Simulation summary

We ran r2SCAN meta-GGA on LiSiBO4 [I-4, No. 82] and found that its B0 is 102 GPa.

We ran r2SCAN meta-GGA on Ta6WFe6 [R-3m, No. 166] and found that its B0 is 210 GPa.

We ran r2SCAN meta-GGA on Ba7Sr6Cd(O2)14 [P-1] and found that its B0 is 75 GPa.

When Na4MgAl2GeO8 [Pc, No. 7] is calculated with r2SCAN meta-GGA, the B0 is 79 GPa.

When Cu2HgSnTe2S2 [C2] is calculated with r2SCAN+rVV10, the B0 is 61 GPa.

We ran r2SCAN meta-GGA on Zn4TeSeS2 [I-4] and found that its B0 is 66 GPa.

We ran r2SCAN+rVV10 on KLa3Ga4 [Pmmn, No. 59] and found that its B0 is 23 GPa.

When La4O4Te [I4/mmm] is calculated with r2SCAN+D4, the B0 is 59 GPa.

When NaBa3PS3Br4 [P63, No. 173] is calculated with r2SCAN+rVV10, the B0 is 23 GPa.

We ran r2SCAN meta-GGA on Hf3Pt2CuInSn2 [P3m1, No. 156] and found that its B0 is 138 GPa.

When MgSe [Cmc21] is calculated with r2SCAN meta-GGA, the B0 is 50 GPa. Experimentally, MgSe (Fm-3m) has a bulk modulus of 62.8 GPa (powder, energy-dispersive X-ray diffraction under pressure).

When tetragonal inverse spinel Mg2SnO4 is calculated with r2SCAN meta-GGA, the B0 is 147 GPa.